optB88-vdW gives the (100) surface of SrPd₂Ge₂ (space group No. 139) (6.6 Å slab) a workfunction of 3.45 eV.
DFT (PBE) predicts that Cs₂Au₂Br₃Cl₃ (space group No. 42) has a direction-averaged hole mass m_h (harmonic mean) of 0.303 m_0.
DFT (PBEsol) predicts that Ga replacing Cd in Cu₂CdSnTe₂S₂ (space group No. 42) (doped with 20% gallium) has a unit-cell parameter a of 8.229 Å, a unit-cell edge length b of 8.310 Å, a unit-cell edge length c of 11.55 Å, a doped-site bond distance d_avg, averaged over the 4 nearest neighbours of 2.500 Å and a relative change in volume per atom of -0.402 %.
rVV10 gives a (111) film of Cr (about 11 Å thick, with Mn for the outermost Cr) a workfunction of 4.62 eV.
MACE-MPA-0 (machine-learned potential) predicts that tetragonal thallium indium ditelluride (space group No. 140) has a G_H of 10.03 GPa, a Young's modulus E in the Hill approximation of 25.95 GPa, a second-order elastic constant C11 of 28.44 GPa, a second-order elastic constant C12 of 16.21 GPa, a second-order elastic constant C13 of 12.05 GPa and a second-order elastic constant C33 of 56.68 GPa.
DFT-LDA predicts that the (112̄0) surface of rhombohedral bismuth (6.9 Å slab) has a calculated energy band gap of 0.22 eV. In experiments on bulk Bi (R-3m), the smallest direct gap is 0.01 eV (0 K, L-point gap of a semimetal, indirect band overlap).
DFT (PBE) predicts that strontium chromium rhenium oxide (space group No. 225) (remark: doubtful) has a calculated energy band gap of 0.00 eV. Measurements on Sr2CrReO6 (Fm-3m) find a band gap of 0.21 eV (film, optical absorption and electrical transport).
DFT (r2SCAN) gives a neutral vacant Ta site (site 1 of 4) in ordered Ta₀.₈₇₅Nb₀.₁₂₅C (space group No. 12) (32 atoms/cell) a N(E) within ~0.4 eV of E_F of 0.288 states/eV per atom.
DFT (PBE) predicts that the (001) surface of β-iron monoboride (5.9 Å slab) has a workfunction of 4.70 eV. Experimentally, FeB (Pnma) has a work function of 3.6 eV.
DFT-LDA predicts that Ni (space group Fm-3m) has a unit-cell parameter a of 3.423 Å. Experiment gives Ni (Fm-3m) a = 3.517 Å (fcc).
PET-MAD-S 1.6 (machine-learned potential) predicts that a neutral Sn interstitial in Ge7Sn (space group P3m1) (32-atom cell, Ge-rich) has a formation enthalpy of 3.33 eV.
PBE+D3(BJ) gives BiInSb₂Te₆ (space group No. 8) a cell volume per atom of 31.7 Å³/atom.
revPBE+D3(BJ) predicts that a free-standing 2D crystal of ordered Mg₀.₅Zn₀.₅Cl₂ has an ionization energy of 7.78 eV.
DFT-LDA predicts that yttrium tetraboride (space group No. 127) has a cell volume per atom of 9.8 Å³/atom. In experiments on it, the volume is 10.16 Å³/atom (diffraction).
DFT (PBE) gives Sb substituting for Si in WGeSi (space group I4mm) (1 in 9) a N(E) within ~0.4 eV of E_F of 0.228 states/eV per atom.
r2SCAN+rVV10 predicts that neutral antisite Ir on the W sublattice (site 2 of 2) in W₂RuIrO₈ (space group No. 35) (24-atom simulation cell, with respect to the elemental phases) (remark: doubtful: it includes the strain energy of another functional's geometry) has a formation enthalpy of 3.37 eV.
DFT (PBE) predicts that the (101) surface of gamma-TiCu (16.6 Å slab) has a γ_surf of 2.16 J/m2.
DFT (PBE) gives the (100) surface of PtNiGeSi (space group Pmn21) (5.4 Å film) a workfunction of 4.63 eV.
hybrid DFT (HSE06) predicts that the (110) surface of zinc-blende HgSe (space group F-43m) (15.5 Å film) has a calculated energy band gap of 0.68 eV. Experimentally, bulk HgSe (F-43m) has a band gap of 0.0 eV (zero-gap material).
DFT (PBE) predicts that the (010) surface of hafnium silicate (space group No. 65) (6.5 Å slab) (remark: doubtful: it includes the strain energy of another functional's geometry) has a γ_surf of 1.02 J/m2.
DFT (r2SCAN) gives a sheet of 3R-WS2 (space group R3m) (1 layer) an ionization energy of 5.90 eV. Experimentally, WS2 (R3m) has an ionisation energy of 5.74 eV (film, 1 layer).
DFT (PBEsol) gives Ge replacing P (site 1 of 3) in ordered GaP₀.₇₅As₀.₂₅ (space group No. 160) (1/12 substitution) a unit-cell parameter a of 3.888 Å, a unit-cell edge length c of 38.30 Å, a doped-site bond distance d_avg, averaged over the 4 nearest neighbours of 2.405 Å and a relative change in volume per atom of 0.811 %.
DFT (PBE) gives Zr replacing Ti in β-titanium trichloride (space group No. 193) (doped with 25% zirconium) (remark: doubtful) a N(E) within ~0.4 eV of E_F of 0.449 states/eV per atom.
EAM (force field) gives the (100) surface of ordered W₀.₄Mo₀.₆ (space group No. 12) (6.5 Å slab) a γ_surf of 2.54 J/m2.
DFT (PBEsol) predicts that Pd replacing Ni in NiCuZn₂ (space group No. 47) (-2.4% (010) epitaxial strain ({001} in tetragonal indexing), dopant fraction 1/8) (remark: doubtful: it includes the strain energy of another functional's geometry) has a substitution energy of -0.43 eV.
DFT (r2SCAN) predicts that the (11-20) surface of PtCoO2 (space group R-3m) (8.4 Å film) has a N(E) within ~0.2 eV of E_F of 0.385 states/eV per atom.
DFT (PBEsol) gives a (112̄0)-oriented slab of ThHg₂ (~7 Å thick) a N(E) within ~0.2 eV of E_F of 0.987 states/eV per atom.
PBE0 gives a neutral vacant As site in ordered AlP₀.₇₅As₀.₂₅ (space group No. 160) (32 atoms/cell) (remark: doubtful) a calculated largest gap near E_F of 0.886 eV, a M_tot per cell of 0.499 μB and a highest spin magnetic moment among all atomic sites of 0.042 μB.
DFT (PBEsol) gives As replacing C (site 1 of 2) in Si₂CGe (space group No. 156) (1/8 substitution) a N(E) within ~0.4 eV of E_F of 0.156 states/eV per atom.
DFT-LDA predicts that P replacing S (site 1 of 6) in ordered Hg₀.₅Zn₀.₅S (space group No. 156) (1/18 substitution) (remark: doubtful: it includes the strain energy of another functional's geometry) has a substitution energy of 1.60 eV.
HSE06@PBE gives a free-standing 2D crystal of 1T-tin diselenide (space group No. 164) (1 ML) a calculated energy band gap of 1.37 eV. Experimentally, bulk SnSe2 (P-3m1) has a band gap of 1.0 eV.
DFT (PBE) gives the (001) surface of rock-salt niobium carbide (11.2 Å slab) a γ_surf of 1.42 J/m2. As measured, NbC (Fm-3m) has a mean surface energy of 2.35 J/m².